DFT results

PBEsol gives AgCuPdSn (R3m) a volume of 15.9 A^3/atom.
LDA predicts that Ge<sub>2</sub>As<sub>2</sub>Te<sub>5</sub> (P-3m1) (pressurized to 1.5 GPa) has a volume of 25.1 A^3/atom.
PET-OMAD-S (machine-learned potential) predicts that Hf<sub>2</sub>VTaSi<sub>4</sub> (Pmmm) has a volume of 15.6 A^3/atom.
PBEsol predicts that MnSbSe2I (C2/m) (no spin) has a volume of 22.2 A^3/atom. When MnSbSe2I (C2/m) is measured, the volume is 27.15 Å³/atom (153 K, diffraction).
LDA gives CuVSSe (Pmm2) (ε<sub>biax</sub> = +1% in the (001) plane) a volume of 19.0 A^3/atom.
PBE predicts that CoAg<sub>2</sub>Cu<sub>5</sub> (P3m1) (-0.75% axial strain in the [1-100] direction) has a volume of 13.5 A^3/atom.
LAK gives Hf3TiO8 (I-42m) a volume of 11.1 A^3/atom.
rigid-ion Morse (force field) predicts that ordered Mg<sub>0.5</sub>Zn<sub>0.5</sub>O (R-3m) (ε<sub>biax</sub> = +1.2% in the (0001) plane) has a volume of 9.4 A^3/atom.
PBE predicts that Cu<sub>2</sub>CoAl (P-3m1) has a volume of 12.5 A^3/atom.
PW91 predicts that beta-CoAl (pressurized to 12 GPa) has a volume of 11.0 A^3/atom.
PET-OMat-S (machine-learned potential) predicts that In<sub>2</sub>Al<sub>5</sub>As<sub>5</sub>Sb<sub>2</sub> (R3m) (ε<sub>biax</sub> = -1% in the (0001) plane) has a volume of 26.6 A^3/atom.
PET-OMat-S (machine-learned potential) gives CaGe (Cmcm) a volume of 25.1 A^3/atom.
MACE-MPA-0 (machine-learned potential) predicts that Ir<sub>4</sub>Mn<sub>3</sub>Al (Im-3m) has a volume of 14.0 A^3/atom.
LDA gives SnSb<sub>7</sub> (R3m) (+1% axial strain in the [11-20] direction) a volume of 29.3 A^3/atom.
SevenNet-0 (machine-learned potential) gives ordered W<sub>0.5</sub>Mo<sub>0.5</sub>O<sub>3</sub> (P4mm) a volume of 14.5 A^3/atom.
PBE predicts that AlInO3 (P63/mmc) has a volume of 11.3 A^3/atom.
PBE predicts that CsCoCl<sub>3</sub> (P6<sub>3</sub>/mmc) has a volume of 28.1 A^3/atom. As measured, it has a volume of 27.09 Å³/atom (diffraction).
PBEsol gives K3TaNb2O9 (P4mm) (+1% uniaxial strain along [110]) a volume of 12.8 A^3/atom.
PBE gives AuIn (P4/mmm) a volume of 21.5 A^3/atom.
PET-OMat-S (machine-learned potential) predicts that Ba<sub>2</sub>FeTaO<sub>6</sub> (P4/mmm) has a volume of 13.9 A^3/atom.
PBE+D3(BJ)-ATM+SOC predicts that VTa (P-3m1) has a volume of 15.9 A^3/atom.
PBE gives LaLiOS (P4/nmm) a volume of 17.8 A^3/atom.
PBEsol gives LiZn (R-3m) a volume of 14.3 A^3/atom. When LiZn (Fd-3m) is measured, the volume is 15.14 Å³/atom (diffraction).
GFN1-xTB (tight binding) gives Si4C (Cm) a volume of 17.4 A^3/atom.
MACE-MPA-0 (machine-learned potential) predicts that rutile GeO<sub>2</sub> (P4<sub>2</sub>/mnm) (-2% axial strain in the [100] direction) has a volume of 9.6 A^3/atom. Measurements on unstrained GeO2 (P42/mnm) find a volume of 9.26 Å³/atom (diffraction).
PBEsol gives Pb<sub>2</sub>BiTaO<sub>6</sub> (Amm2) (ε<sub>biax</sub> = -2.25% in the (001) plane) a volume of 16.6 A^3/atom.
PET-MAD-S 1.6 (machine-learned potential) predicts that K<sub>2</sub>SnCl<sub>6</sub> (Fm-3m) (+1.2% axial strain in the [110] direction) has a volume of 28.0 A^3/atom. In the lab, unstrained K2SnCl6 (Fm-3m) shows a volume of 27.64 Å³/atom (diffraction).
PBEsol predicts that CoZn (P-6m2) has a volume of 11.7 A^3/atom.
PBEsol gives C<sub>3</sub>Si<sub>2</sub> (R3m) (ε<sub>biax</sub> = +1.5% in the (0001) plane) a volume of 9.9 A^3/atom.
non-SCC DFTB (tight binding) predicts that SiO<sub>2</sub> (I4/mmm) (ε<sub>biax</sub> = +0.5% in the (001) plane) has a volume of 16.8 A^3/atom. In experiments on unstrained SiO2 (P3221), the volume is 12.55 Å³/atom (diffraction).
PET-OMAD-S (machine-learned potential) gives NaLiTaNbO6 (C2) a volume of 12.9 A^3/atom.
r2SCAN gives B2 ScAg (Pm-3m) a volume of 19.9 A^3/atom. When ScAg (Pm-3m) is measured, the volume is 19.86 Å³/atom (diffraction).